compound  symmetry  lab value  method  r²SCAN bandgap including SOC [eV]
AgPS3  C2/m  -  r2SCAN with spin–orbit coupling  1.56
AsSeBr  No. 11  -  r2SCAN with spin–orbit coupling  1.21
TlBi3F10  No. 225  -  r2SCAN with spin–orbit coupling  4.10
Cs2B2S7  No. 15  -  r2SCAN with spin–orbit coupling  3.02
N2H9InP2O8  Fdd2  -  r2SCAN with spin–orbit coupling  4.78
BiSb3Te6  No. 166  BiSb3Te6 (alloy, R-3m): band gap = 0.17 eV (FTIR absorption edge)  r2SCAN with spin–orbit coupling  0.12
CsTiSeS2  P-1  -  r2SCAN with spin–orbit coupling  1.13
SrAc2H4S2  No. 139  -  r2SCAN with spin–orbit coupling  1.71
Li5ReO6  No. 12  -  r2SCAN with spin–orbit coupling  2.56
BaSr2PbO5  No. 71  -  r2SCAN with spin–orbit coupling  2.20
NaLiZn2H6  No. 15  -  r2SCAN with spin–orbit coupling  3.44
C18H16FNO2S2  No. 2  -  r2SCAN with spin–orbit coupling  3.44
K2Tl3GaBr6  C2/m  -  r2SCAN with spin–orbit coupling  2.56
Lu2HgS4  No. 227  -  r2SCAN with spin–orbit coupling  0.60
NaLiCeSe3  P21/m  -  r2SCAN with spin–orbit coupling  0.82
C15H10O3  Cc  -  r2SCAN with spin–orbit coupling  2.28
Nb2TeO8  No. 12  -  r2SCAN with spin–orbit coupling  2.86
YTaNi2Sn2  Pmn21  -  r2SCAN with spin–orbit coupling  0.43
YCuOS  No. 59  -  r2SCAN with spin–orbit coupling  1.65
BaAg2SiSe2S2  C2  -  r2SCAN with spin–orbit coupling  1.02
Pb6B10O21  No. 2  -  r2SCAN with spin–orbit coupling  3.40
TlBa2YF8  No. 119  -  r2SCAN with spin–orbit coupling  4.82
C11H19NO5  No. 4  -  r2SCAN with spin–orbit coupling  5.19
C15H14O6  No. 4  -  r2SCAN with spin–orbit coupling  3.76
keatite (SiO2)  No. 96  SiO2 (quartz, P3121): band gap = 9.0 eV (approximate)  r2SCAN with spin–orbit coupling  6.35
BaZnSe2  P42/m  -  r2SCAN with spin–orbit coupling  2.35
Na(NH3)2Br  No. 15  -  r2SCAN with spin–orbit coupling  4.51
Na3Y2InO6  C2/m  -  r2SCAN with spin–orbit coupling  3.87
YZnB5O10  No. 14  -  r2SCAN with spin–orbit coupling  5.98
BaPa2O6  No. 164  -  r2SCAN with spin–orbit coupling  3.30
NbO2  P21/c  NbO2 (I41/a): band gap = 0.88 eV  r2SCAN with spin–orbit coupling  0.39
In3Al13S21  No. 8  -  r2SCAN with spin–orbit coupling  3.27